DFT results

* IrNaS2 in No. 164: HISS C13 40.14 GPa, C33 107.7 GPa, C44 29.91 GPa, Poisson's ratio (Voigt–Reuss–Hill average) 0.267, v_L (polycrystal) 4.743 km/s, v_t (polycrystal) 2.673 km/s
* AgZnGaS3 in Cm, +2% biaxial strain in the (001) plane, other dimensions held: HLE17 (remark: doubtful) orientationally averaged effective hole mass (harmonic average) 1.422 m_e
* AlCuSe4Sn in No. 74: r2SCAN (remark: doubtful) orientationally averaged effective hole mass (harmonic average) 0.587 m_e
* KCN in R3m, at 5 GPa: TM orientationally averaged effective hole mass (harmonic average) 3.404 m_e
* FeMn in No. 221: MEAM (force field) V/N 12 Å^3/atom
* AgCuGa3Ni3 in No. 25, -1.5% isotropic strain within the (100) plane: PBEsol near-Fermi-level density of states (DOS, window half-width ≈ 0.2 eV) 0.477 states/eV per atom, strain energy 3.625 meV per atom, half-trace of the in-plane stress tensor (compression negative) -2.989 GPa
* Al2Ba3O6 in No. 139: PBEsol ΔH_f -2.9 eV atom⁻¹; vs experiment: Al2Ba3O6 (Pa-3): formation enthalpy -845.58 kcal/mol (298 K)
* Nb6AlGa in Pm-3: r2SCAN near-Fermi-level density of states (DOS, window half-width ≈ 0.2 eV) 1.326 states/eV per atom
* Al2CoO8S in No. 65, +0.8% isotropic strain within the (001) plane: HSE06 maximum distance from Al to its first-shell neighbors 2.032 angstrom, relative change in the (001) interplanar spacing -0.326 %
* KNbO3 in Amm2: WC (remark: doubtful: a reported test of magnetic order or of stability may not show what is said of it) calculated E_g^dir 3.092 eV
* CoMnNbSi2 in No. 119, same cell size and shape as MnCoZrSi2: LDA near-Fermi-level density of states (DOS, window half-width ≈ 0.2 eV) 0.950 states/eV per atom, largest on-site spin moment 0.000 μB
* manganese distannide (MnSn2) in No. 140, parallel (FM) spin order: PBEsol near-Fermi-level density of states (DOS, window half-width ≈ 0.4 eV) 0.616 states/eV per atom, spin polarization near the Fermi level -26.14 %, largest on-site spin moment 2.175 μB; vs experiment: MnSn2 (I4/mcm): ordered moment 2.33 μB (for Mn, neutron diffraction)